Task: estimate the DFT (LDA) result for NiAl$_4$ [C2/m, no. 12] (at 10 GPa).
Answer: D(E) averaged from about 0.2 eV below to about 0.2 eV above E$_F$ 0.349 states/eV per atom

Task: estimate the PET-MAD-S 1.6 (machine-learned potential) result for Sc$_2$Nb$_2$CN$_3$ [R$\bar{3}$m, no. 166] (-3% biaxial strain in the (0001) plane, other dimensions held).
Answer: strain energy per atom 36.41 meV/atom and half-trace of the in-plane stress tensor (compression negative) -18.17 GPa

Task: estimate the DFT-PBEsol result for SrNbSbS$_6$ [P312, no. 149] (-1.5% uniaxial strain along [0001]).
Answer: V/N 24.6 Å3/atom

Task: estimate the HSE06@PBE result for HfGeO4 [Cmmm] (-2.4% biaxial strain in the (010) plane, other dimensions held).
Answer: calculated bandgap 3.81 eV

Task: estimate the DFT-PBE result for cubic Na$_3$SbS$_4$.
Answer: V/N 24.0 Å3/atom
In experiments on Na3SbS4 (P-421c), the volume is 23.39 Å³/atom (diffraction).

Q: What does HSE06@PBE give for Al$_3$P$_2$As [Cc, no. 9]?
A: The calculated bandgap is 2.24 eV.

Task: estimate the DFT (LDA) result for Ba$_3$TiO$_5$ [I4/mcm, no. 140].
Answer: minimum optical phonon frequency ω$_{min}$ at the Γ point (imaginary modes negative) -67.70 cm⁻¹

Q: What does PBE+D3(BJ) give for AlB$_5$N$_6$ [P$\bar{6}$2m, no. 189] (+4.5% biaxial strain in the (0001) plane)?
A: The calculated bandgap is 2.94 eV.

Q: What does DFT-HSE06 give for a two-dimensional structure of NiO (+2% biaxial strain in its plane) (remark: doubtful: this k-mesh is coarse for a metal)?
A: The electron work function is 5.08 eV.

Q: What does DFT-r2SCAN give for MgCdZrGeO$_6$ [R3, no. 146]?
A: The hole effective mass (harmonic mean over directions) is 1.952 m_e.

Task: estimate the DFT-PBE result for CoCuAl$_2$ [P4/mmm, no. 123] (at 2 GPa).
Answer: total magnetic moment per atom 0.12 μ_B/atom

Task: estimate the DFT-PBEsol result for YAlO$_3$ [R$\bar{3}$c, no. 167] (+2.25% biaxial strain in the (0001) plane).
Answer: V/N 10.4 Å3/atom
Experiment gives unstrained YAlO3 (P63/mmc) a volume of 12.34 Å³/atom (diffraction).

Q: What does HSE06@PBE give for ordered Ge$_{0.25}$Si$_{0.75}$O$_2$ [C2, no. 5] (-2% biaxial strain in the (001) plane)?
A: The calculated bandgap is 6.58 eV.

Q: What does LAK give for VPbO$_4$ [Cmmm, no. 65] (on the lattice of VSnO4)?
A: The total magnetic moment per atom is 0.17 μ_B/atom.

Task: estimate the DFT-PBEsol result for WNbCSi [R3m, no. 160] (+2.4% biaxial strain in the (0001) plane).
Answer: V/N 13.6 Å3/atom

Q: What does optB88-vdW give for ordered Nb$_{0.75}$Ta$_{0.25}$O$_2$ [Cmmm, no. 65]?
A: The D(E) averaged from about 0.4 eV below to about 0.4 eV above E$_F$ is 0.403 states/eV per atom.